Pr6N3S4Cl (Pnma): calculated and measured properties

### Volume
| source | value | notes |
|---|---|---|
| DFT (r2SCAN) | 23.15 Å³/atom | calculated |
| experiment | 22.11 Å³/atom | 293 K, diffraction |